tetragonal Li2CaSiSe4 [No. 82] was studied in HSE, where its computed direct band gap equals 3.67 eV.
Within r²SCAN, cubic Ti4Fe5Sb4 [No. 215] is found to have a total magnetic moment per atom of 0.40 μB per atom.
Within HSE, monoclinic Tl2PbZrSe4 [No. 15] is found to have a computed band gap of 1.15 eV.
Within r²SCAN+rVV10, monoclinic Cs4AgCl5 [No. 5] is found to have a V/N of 32.0 Å³ per atom.
CsTeO2F [Cm] was studied in r²SCANh, where its total magnetic moment per atom equals 0.00 μB per atom.
Within r²SCAN, tetragonal Th2GeP2 [No. 129] is found to have a total magnetic moment per atom of 0.00 μB per atom.
cubic Mo6IrSi [No. 200] was studied in GGA-PBE, where its modulus of rigidity equals 132 GPa and its Young's modulus of elasticity equals 339 GPa.
Within GGA-PBE, monoclinic Na3TiCl6 [No. 14] is found to have a V/N of 24.0 Å³ per atom.
rhombohedral RaBa(CO3)2 [No. 160] was studied in r²SCAN, where its ΔE_f equals -2.40 eV/atom.
Within HSE, Ni2In-type Rb2S is found to have a computed direct band gap of 3.12 eV.
Within r²SCAN+U+rVV10, tetragonal SrLaFeO4 [No. 107] is found to have a maximum local magnetic moment of 3.85 Bohr magnetons, a J_s of 0.00 T and an energetic preference for ferromagnetism over the lowest-lying alternative ordering of -234 meV per magnetic atom. Experimentally, SrLaFeO4 (K2NiF4 type, I4/mmm) has an ordered moment of 4.96 μB (single crystal, for Fe).
Within GGA-PBE, rhombohedral Ni3Al6Si [No. 166] is found to have a V/N of 14.4 Å³ per atom.
Within r²SCAN+rVV10, ReCl4 [I4/mmm] is found to have a maximum local magnetic moment of 1.52 Bohr magnetons, a J_s of 0.00 T, a magnitude of the spin polarization at the Fermi level of 0.0 % and an energetic preference for ferromagnetism over the lowest-lying alternative ordering of -37.5 meV per magnetic atom.
Within r²SCAN, orthorhombic RbOH·H2O [No. 36] is found to have a ΔE_f of -1.29 eV/atom. When RbOH(H2O) (phase not stated) is measured, the formation enthalpy is -177.8 kcal/mol (298 K).
TiH [Ibam] was studied in r²SCAN, where its volumetric mass density equals 4.12 g/cm³, its energy above the lowest-energy combination of other phases equals 33 meV/atom, its cohesive energy E_c equals 3.90 eV/atom and its density of states at the Fermi level equals 0.69 per eV per atom.
Within r²SCAN, orthorhombic CoZr4N4 [No. 63] is found to have a ΔE_f of -1.62 eV/atom.
tetragonal RbMnSb [No. 129] was studied in GGA-PBE, where its V/N equals 31.8 Å³ per atom. As measured, it has a volume of 31.60 Å³/atom (diffraction).
Within r²SCAN+rVV10, CsTlCd3Te4 [Ima2] is found to have a V/N of 36.0 Å³ per atom.
Within HSE06+D3, hexagonal LiNbS2 [No. 194] is found to have a ΔE_f of -1.59 eV/atom.
Within r²SCAN, rhombohedral Na5Ag3F8 [No. 166] is found to have a total magnetic moment per atom of 0.00 μB per atom.
tetragonal TaO2F [No. 123] was studied in r²SCAN, where its V/N equals 15.1 Å³ per atom.
Within r²SCAN+rVV10, Tl2AgBSe4 [Cm] is found to have a ΔE_f of -0.20 eV/atom.
trigonal K2GeF6 was studied in r²SCAN0, where its computed band gap equals 10.39 eV.
Within r²SCAN, Sr4Hg3O7 [R-3m] is found to have a modulus of rigidity of 14 GPa and a Young's modulus of elasticity of 40 GPa.
Within r²SCAN+rVV10, rhombohedral ordered CoSe0.75S1.25 [No. 146] is found to have a total magnetic moment per atom of 0.33 μB per atom.
Within r²SCAN+U, monoclinic Co3F8 [No. 12] is found to have a maximum local magnetic moment of 3.07 Bohr magnetons, a J_s of 0.44 T and an energetic preference for ferromagnetism over the lowest-lying alternative ordering of -43 meV per magnetic atom.
Within HSE, cubic CsTlCa2F6 [No. 225] is found to have a computed band gap of 6.75 eV.
orthorhombic Na2CdSe2 [No. 72] was studied in r²SCAN+rVV10, where its total magnetic moment per atom equals 0.00 μB per atom.
Within PBE+U, cubic NaMn3Nb4O12 [No. 204] (remark: the magnetic order is undecided) is found to have a maximum local magnetic moment of 4.21 Bohr magnetons, a J_s of 0.70 T, a magnitude of the spin polarization at the Fermi level of 13 % and an energetic preference for ferromagnetism over the lowest-lying alternative ordering of 5 meV per magnetic atom.
Ca2CoRuO6 [R-3] was studied in r²SCAN+rVV10, where its V/N equals 10.6 Å³ per atom.
Within HSE, Tl2TiO2F2 [I4/mmm] is found to have a V/N of 17.5 Å³ per atom.
cubic Ta3I4Cl3 [No. 205] was studied in HSE, where its computed band gap equals 1.72 eV.